Computed values

crystal	symmetry	functional	remark	bulk/shear modulus ratio	longitudinal sound velocity [km s⁻¹]	transverse elastic wave velocity vt [km s⁻¹]	mean sound speed [km s⁻¹]	Debye temperature [K]	minimum lattice thermal conductivity κ_min [W m⁻¹ K⁻¹]	experiment
Bi1 Cr2 O8 Ti1	Cmmm, orthorhombic	r2SCAN+U	metallic, and in good metals electrons carry most of the heat	2.10	7.37	3.98	4.44	597	1.7	-
Fe2 H1 Na1 O8 P2	P-1, triclinic	r2SCAN+U	-	2.71	4.41	2.19	2.46	310	0.88	-
Pb1 Pd1 Ti1	F-43m, cubic	r2SCAN	-	2.91	4.22	2.05	2.30	250	0.62	-
Cu1 Ti1 Zn6	P4/mmm, tetragonal	r2SCAN	metallic, and in good metals electrons carry most of the heat	2.11	4.91	2.64	2.95	366	0.98	-
caesium tellurite	P321, trigonal	r2SCAN+rVV10	-	2.93	2.71	1.31	1.47	149	0.34	-
Al1 Mn6 Sn5 Zr1	P-6m2, hexagonal	r2SCAN	metallic, and in good metals electrons carry most of the heat	1.24	4.52	2.82	3.11	352	0.82	-
Be2 Cu1 Ga1 Se4	I-42m, tetragonal	r2SCAN	-	1.78	5.14	2.91	3.23	358	0.84	-
Ba1 N4 Zn1 Zr2	Cmcm, orthorhombic	r2SCAN	-	1.96	6.44	3.55	3.96	490	1.3	-
Ga4 Ge1 Ru5	P4/mmm, tetragonal	r2SCAN	metallic, and in good metals electrons carry most of the heat	2.50	5.75	2.94	3.29	412	1.1	-
elpasolite Cs2NaTbCl6	-	r2SCAN+rVV10	-	1.74	3.47	1.98	2.20	210	0.43	-
PdPtAl	Pnma	r2SCAN	metallic, and in good metals electrons carry most of the heat	3.12	4.78	2.26	2.55	311	0.87	-
copper cobalt tin selenide	I-42m, tetragonal	r2SCAN	-	2.42	4.21	2.17	2.43	256	0.59	longitudinal speed of sound = 3.754 km/s (stannite, ceramic, 97% dense, 300 K, ultrasonic), transverse speed of sound = 1.991 km/s (stannite, ceramic, 97% dense, 300 K, ultrasonic), mean speed of sound = 2.226 km/s (polycrystal, 97% dense, ultrasonic), Debye temperature = 236 K (stannite, ceramic, 97% dense, 300 K, from elastic constants, ultrasonic)
Co1 Fe1 O5 Y1	P2_1/c, monoclinic	r2SCAN+U	-	2.18	7.43	3.96	4.43	595	1.7	-
ScHf5N3	C2/m	r2SCAN	metallic, and in good metals electrons carry most of the heat	2.00	5.19	2.84	3.17	380	0.98	-
palladium(II) selenate	C2/c, monoclinic	r2SCAN	-	1.78	2.91	1.65	1.83	219	0.56	-
bulk Janus 3R-molybdenum sulfoselenide	-	r2SCAN+rVV10	-	1.49	4.16	2.48	2.75	305	0.71	-
Ag2 Ca4 Ge1	R-3m, rhombohedral	r2SCAN	metallic, and in good metals electrons carry most of the heat	1.66	4.01	2.32	2.58	254	0.53	-
Sr2DyCu2GaO7	Ima2	r2SCAN	-	1.96	5.76	3.18	3.54	449	1.2	-
dibarium silicide	Fm-3m, cubic	r2SCAN	-	1.85	3.14	1.76	1.96	167	0.30	-
MnAgZn4	P4/mmm	r2SCAN	metallic, and in good metals electrons carry most of the heat	2.63	4.34	2.18	2.44	297	0.81	-
Sc4Ir2In5	P2/m	r2SCAN	metallic, and in good metals electrons carry most of the heat	1.98	4.08	2.24	2.50	269	0.62	-
C12H18BBrN3P	P-1, triclinic	r2SCAN+rVV10	-	2.79	2.96	1.46	1.64	226	0.70	-
ordered CaPt2Sn0.5Si1.5	P-4m2, tetragonal	r2SCAN	metallic, and in good metals electrons carry most of the heat	3.68	4.31	1.92	2.17	244	0.65	-
Sc2HfS5	Cmcm	r2SCAN	-	2.21	5.31	2.82	3.15	327	0.74	-
C16H19OP	Pc	r2SCAN+rVV10	-	1.80	4.12	2.32	2.59	369	1.1	-
Y6As5	C2/m	r2SCAN+rVV10	metallic, and in good metals electrons carry most of the heat	1.47	5.14	3.07	3.40	341	0.71	-
Zn2AlTe4	P-42m	r2SCAN+rVV10	metallic, and in good metals electrons carry most of the heat	5.28	2.97	1.16	1.31	126	0.31	-
Ge3 Rh6 Si1 Sr1	P-6m2, hexagonal	r2SCAN	metallic, and in good metals electrons carry most of the heat	2.15	5.66	3.03	3.39	405	1.1	-
Co1 Hf1 Sn1	P-62m, hexagonal	r2SCAN	metallic, and in good metals electrons carry most of the heat	1.86	4.73	2.65	2.95	339	0.84	-
Ag2 Ba1 In1 Pd1	Imm2, orthorhombic	r2SCAN	metallic, and in good metals electrons carry most of the heat	4.19	3.08	1.31	1.48	151	0.37	-
C4 Nb4 Sc1	I4/m, tetragonal	r2SCAN	metallic, and in good metals electrons carry most of the heat	1.43	8.05	4.84	5.36	683	1.8	-
Al1 Ni1 Te1	R3m, rhombohedral	r2SCAN+rVV10	metallic, and in good metals electrons carry most of the heat	1.72	3.79	2.17	2.41	266	0.62	-